formula  symmetry  system  method  volume [Å³ per atom]  observed
Pb2ZrSnO6  Cm  -  PBE  14.7  -
Ge5HfN8  Pm  -  PET-OMat-S (machine-learned potential)  13.5  -
Mn2AlSn2  Cmce  -  PBE  17.2  -
WMoS3Se  P3m1  -1.5% uniaxial strain along [1-100]  GFN1-xTB (tight binding)  17.6  -
zirconium orthogermanate  Cmmm  -  SevenNet-l3i5 (machine-learned potential)  11.5  ZrGeO4 (I41/a): volume 10.41 Å³/atom (diffraction)
AgAu2Sn  Pmm2  -  PBEsol  18.4  -
SnZnO2  P4mm  at 6 GPa  rev-vdW-DF2  14.5  -
rubidium graphite  P6/mmm  -1.5% biaxial strain in the (0001) plane  PBEsol  13.1  -
ZrTi3O8  P-4m2  +2.4% biaxial strain in the (001) plane  PBE  12.6  -
PtPdSn8  C222  +1% uniaxial strain along [100]  PET-OMat-S (machine-learned potential)  25.0  -
carbon dioxide  C2221  -  PET-OMAD-S (machine-learned potential)  7.9  CO2 (Pa-3): volume 14.82 Å³/atom (150 K, diffraction)
Au3Cu3Sn2  Amm2  -  r2SCAN  17.0  -